## CoF2 (cobalt fluoride) (P42/mnm)
r²SCAN results
remark: doubtful
calculated Eg: 1.75 eV

## Bi2Te3 (bismuth telluride) (R-3m)
HSE06@PBE results
calculated Eg: 0.53 eV
experimental value: band gap = 0.13 eV (rhombohedral tetradymite, earlier experiments)